- Cu3Ni2 (space group C2/m, No. 12): DFT (LDA) cell volume per atom 10.5 Å³ per atom
- GeS2 (space group Ibam, No. 72), -1.2% biaxial strain in the (001) plane: PET-OMat-S+D3(BJ) (machine-learned potential) (remark: doubtful: it relaxed to a cell whose proportions differ from the given one's by over 8%) cell volume per atom 25.1 Å³ per atom [experimental value: unstrained GeS2 (I-42d): volume 22.88 Å³/atom (diffraction)]
- Zn2SeTe (space group R3m, No. 160), at 3 GPa: vdW-DF-cx cell volume per atom 24.9 Å³ per atom
- Au: PBE+rVV10L cell volume per atom 17.6 Å³ per atom [experimental value: volume 16.96 Å³/atom (diffraction)]
- HfV3O8 (space group Pm): SevenNet-l3i5 (machine-learned potential) cell volume per atom 17.8 Å³ per atom
- VInO4 (space group P-421m, No. 113): DFT-PBEsol cell volume per atom 11.3 Å³ per atom [experimental value: VInO4 (Cmcm): volume 13.53 Å³/atom (diffraction)]
- CdI2-type PdTe2: r²SCAN+rVV10 cell volume per atom 24.6 Å³ per atom [experimental value: volume 23.90 Å³/atom (113 K, diffraction)]
- GaIn3Te2S2 (space group P3m1, No. 156), +1.5% biaxial strain in the (0001) plane: PBE+D3(BJ) cell volume per atom 30.0 Å³ per atom
- AuZnP3 (space group C2/m): SevenNet-0 (machine-learned potential) cell volume per atom 18.9 Å³ per atom
- CaNbO2S (space group P4/mmm): DFT (LDA) cell volume per atom 15.2 Å³ per atom
- CSi3 (space group P-4m2, No. 115), at 6 GPa: PET-OMAD-S (machine-learned potential) cell volume per atom 14.0 Å³ per atom
- AsSbSTe2 (space group R3m): PBE+D3(BJ) cell volume per atom 26.5 Å³ per atom
- orthorhombic NiGe (space group Pnma): DFT-PBEsol cell volume per atom 13.1 Å³ per atom [experimental value: volume 13.40 Å³/atom (diffraction)]
- PtCo3Si8 (space group C2/m, No. 12): DFT-r2SCAN cell volume per atom 13.2 Å³ per atom
- Al4C2Ge (space group R3m): rev-vdW-DF2 cell volume per atom 14.5 Å³ per atom
- Ti2LaNaSe6 (space group Amm2, No. 38): rSCAN cell volume per atom 25.4 Å³ per atom
- Nb2AsP (space group Pc, No. 7), at 3 GPa: PET-OMAD-S+D3(BJ) (machine-learned potential) cell volume per atom 15.6 Å³ per atom
- SnPbO2 (space group R3m, No. 160), -1.5% biaxial strain in the (0001) plane: DFT-r2SCAN cell volume per atom 18.0 Å³ per atom
- CuPt-ordered GaInAs2: DFT-PBEsol cell volume per atom 26.0 Å³ per atom
- SnGe4Te5 (space group I4/mmm, No. 139), at 6 GPa: DFT-PBE cell volume per atom 25.6 Å³ per atom
- Al2GaInO6 (space group R3, No. 146), +1.5% uniaxial strain along [11-20]: MACE-MPA-0 (machine-learned potential) cell volume per atom 10.0 Å³ per atom
- GaFe3N (space group Pm-3m, No. 221): PET-OMat-S (machine-learned potential) cell volume per atom 10.3 Å³ per atom
- Pb2SeTe (space group P4mm, No. 99), -1% uniaxial strain along [001]: MACE-MPA-0 (machine-learned potential) cell volume per atom 33.1 Å³ per atom
- ScInN2 (space group P3m1, No. 156): revTPSS cell volume per atom 15.2 Å³ per atom